Computed values

1. η-AuSn4 in Ccce, orthorhombic, strained +2.25% in shear between [100] and [010]: PBEsol (remark: doubtful) E(ε) − E(0) 0.004 meV atom⁻¹
2. Fe5Ni6Sn in C2/m, monoclinic: MACE-MPA-0 (machine-learned potential) (remark: without LO-TO splitting) top zone-centre optical mode 285 cm-1
3. CdLaAu2Zn2 in P-3m1, trigonal, +2.25% [11-20] uniaxial strain, lateral dimensions fixed: HSE06 density of states within about 0.2 eV of the Fermi energy 0.444 states/eV per atom, E(ε) − E(0) 4.482 meV atom⁻¹, stress along the uniaxial loading direction (positive for tension) 2.865 GPa
4. C2H4P4 in Cc, monoclinic: vdW-DF3-opt1 conduction-band effective mass 1.56 mₑ
5. HgCoC4N4Se4 in I-4: WC largest on-site spin moment 2.397 μB
6. VHf3S4Te4 in P3m1, +2.4% shear strain between [11-20] and [0001]: HSE06 density of states within about 0.4 eV of the Fermi energy 0.172 states/eV per atom, spin polarization near the Fermi level 19.30 %, largest on-site spin moment 1.945 μB
7. CrPt9Ag2 in P4/mmm, tetragonal, magnetic moments reversed on every other (100) plane: PBEsol density of states within about 0.4 eV of the Fermi energy 1.039 states/eV per atom, largest on-site spin moment 2.430 μB, total energy with respect to the ferromagnetically initialized calculation 13.62 meV per Cr atom
8. In4Al2NAs5 in P3m1, trigonal, -1% equibiaxial strain in (0001): PBE0 (remark: doubtful: the run may have ended in a false, metastable or unconverged electronic or spin state) theoretical bandgap energy 0.58 eV
9. YbFCl in P4/nmm, tetragonal, at 3 GPa: TASK optical absorption threshold at 10 per micron 9.470 eV, reflectance at 589 nm 6.615 %, RI at 589 nm 1.692, optical constant k at λ = 589 nm 0.000, RI at 193 nm 1.848, optical constant k at λ = 193 nm 0.000
10. WReSeS3, sheet, -2% uniaxial strain along a shortest lattice vector: r2SCAN (remark: doubtful) workfunction 4.35 eV
11. Ta3B2 in P4/mbm, tetragonal, -3% equibiaxial strain in (110): SG4 theoretical bandgap energy 0.00 eV
12. Rb2AgCuTe2 in P-6m2, hexagonal: SevenNet-0 (machine-learned potential) min. optical phonon freq. at Γ (imag. as negative) 28.15 cm-1
13. CoIr2Pd2 in I4/mmm, tetragonal: PBEsol spin polarization near the Fermi level -7.20 %, largest on-site spin moment 0.841 μB
14. ordered Ba0.75Sr0.25PdTe in C2, monoclinic, +0.75% equibiaxial strain in (010): r2SCAN a-axis length 6.582 angstrom, unit-cell parameter b 16.23 angstrom, c 6.583 angstrom, density 6.782 g/cm^3, mean NN distance 2.970 angstrom, minimum first-shell distance around Te 2.687 angstrom
15. Mg6O5Se in C2/m, monoclinic: r2SCAN average volume per atom 11.1 Å3/atom
16. CH7P7O4 in Pc, monoclinic, +1% equibiaxial strain in (100): HSE06+D3 conduction-band effective mass 2.42 mₑ
17. BrI in F-43m, cubic: r2SCAN+D3(BJ) formation enthalpy 0.41 eV atom⁻¹ [experiment: BrI (Cmc21): formation enthalpy = -10.5 kJ/mol (298 K)]
18. ordered Hf0.25Zr0.75SSe in P3m1, trigonal: rev-vdW-DF2 average volume per atom 23.7 Å3/atom
19. YIn2AlSb4 in I4/mmm, tetragonal: PBEsol formation enthalpy -0.19 eV atom⁻¹
20. MnPtSe4 in C2/m, monoclinic: MS2 theoretical bandgap energy 0.00 eV
21. SnIBr2 in C2/m, monoclinic: CAM-B3LYP theoretical bandgap energy 5.49 eV
22. Sc2FeIn in P4/mmm, tetragonal: WC density of states within about 0.2 eV of the Fermi energy 0.412 states/eV per atom, mean Fermi velocity ⟨vF⟩ 4.329 10⁵ m/s
23. Ga2Al3NP4 in R3m, rhombohedral: TASK theoretical bandgap energy 1.55 eV
24. SrBi2O6 in P-31m, at 7.5 GPa: PBEsol average volume per atom 14.7 Å3/atom [experiment: SrBi2O6 (P-31m) at ambient pressure: volume = 15.77 Å³/atom (diffraction)]